compound  symmetry  case  lab value  functional  remark  result
PtS  P42/mmc  -  volume 18.36 Å³/atom (diffraction)  DFT (PBEsol)  -  volume 18.3 Å³/atom
HfZr2PdNi3As4  Pm, No. 6  -  -  DFT (PBEsol)  -  D(E) averaged from about 0.4 eV below to about 0.4 eV above E_F 0.364 states/eV per atom
Rb2SnH5F  I4mm, No. 107  under uniaxial strain of +2.25% in the [100] direction  -  DFT (PBEsol)  -  harmonic average of the effective mass of holes over crystal directions 0.980 m_e; median of the optical transition energies 7.084 eV; elastic strain energy 0.411 meV atom⁻¹; stress along the uniaxial loading direction (positive for tension) 0.442 GPa
Ca8Pt  Fm-3m, No. 225  -  -  PET-OMat-S (machine-learned potential)  without LO-TO splitting  top zone-centre optical mode 211 cm⁻¹
K2SnI6  P21/c  -  -  PET-OMat-S (machine-learned potential)  -  volume 45.1 Å³/atom
CaPt2ZnGa  P4/nmm  -  -  DFT (PBEsol)  -  lowest zone-centre optic mode frequency (negative when imaginary) 47.25 cm⁻¹
Be2GeSiSb4  I-4  -  -  TASK  -  computed smallest valence-to-conduction band gap at the same k-point 1.157 eV
Ca6SSe3Te2  C2/m, No. 12  -  -  r2SCAN meta-GGA  -  harmonic average of the effective mass of holes over crystal directions 0.423 m_e
Ag2AlGaSSe3  P1, No. 1  -  -  rSCAN  doubtful: it includes the strain energy of another functional's geometry  formation enthalpy -0.68 eV per atom
In3GaSe4  P3m1, No. 156  -  -  GLLB-SC  -  m_e* 0.12 m_e
AsSbSeTe2  C2  -  -  SevenNet-l3i5 (machine-learned potential)  doubtful: it relaxed to a cell whose proportions differ from the given one's by over 8%; without LO-TO splitting  top zone-centre optical mode 226 cm⁻¹
FeC6Si2N6  P-3m1, No. 164  -  -  RS-DDH  -  computed smallest valence-to-conduction band gap at the same k-point 5.122 eV